At the r2SCAN level, IrPt₇Si₈ (space group #6) shows a volume of 15.0 Å³/atom.

Experiment gives unstrained LiNbO3 (R3c) c = 13.863 Å and a density of 4.64 g/cm³ (298 K). According to PBEsol, ferroelectric LiNbO₃ (space group #161) (under uniaxial strain of -2% in the [11-20] direction) has a lattice constant c of 13.89 Å, a density of 4.716 g/cm³, a mean distance to the nearest neighbour of 1.905 Å, a shortest distance from Nb to its first shell of neighbours of 1.869 Å, a longest distance from Nb to its first shell of neighbours of 2.152 Å and a mean transverse strain of 0.488 %.

At the PBE+D3(BJ) level, In₂AlGaSSe₃ (space group #156) shows a lattice constant a of 3.834 Å, a lattice constant c of 16.35 Å, a density of 4.749 g/cm³ and a mean distance to the nearest neighbour of 2.535 Å.

At the PET-MAD-S 1.6 (machine-learned potential) level, Hf2NbCN2 (space group Immm) shows a bulk modulus of 223 GPa.

At the PBE level, AuCuCd₄Sn₄ (space group #5) shows a volume of 24.2 Å³/atom.

According to SevenNet-0 (machine-learned potential), a sheet of MoTe4Br (+2% uniaxial strain in its plane, at right angles to a shortest lattice vector, other dimensions held) has an energy relative to the unstrained cell of 5.654 meV/atom and a uniaxial stress, positive in tension of 0.100 N/m.

According to PBE, CrCoO3 (space group R3c) (remark: not the ground state) has a net magnetic moment of 0.00 μB/atom.

At the LDA level, Co₂RuSi (space group #225) (cell parameters taken from Co₂FeSi) (remark: without LO-TO splitting) shows a highest zone-center phonon frequency of 327 cm-1.

According to PBEsol, Mg₄TeO₇ (space group #216) has a volume of 13.3 Å³/atom.

At the HSE06@PBE level, In₂Ga₆Te₃Se₅ (space group #156) (sheared by +2.4% between the [1-100] and [0001] axes) shows a theoretical smallest direct gap of 1.054 eV.

Experimentally, NbZrP (Pnma) has a volume of 17.08 Å³/atom (diffraction). At the SevenNet-l3i5 (machine-learned potential) level, NbZrP (space group Pnma) shows a volume of 17.7 Å³/atom.

According to rev-vdW-DF2+U, Sc₂MnFeO₆ (space group #146) has a density of states within about 0.2 eV of the Fermi level of 0.368 states/eV per atom, a spin polarisation near the Fermi level of -100 % and a largest spin moment on one atom of 4.205 μB.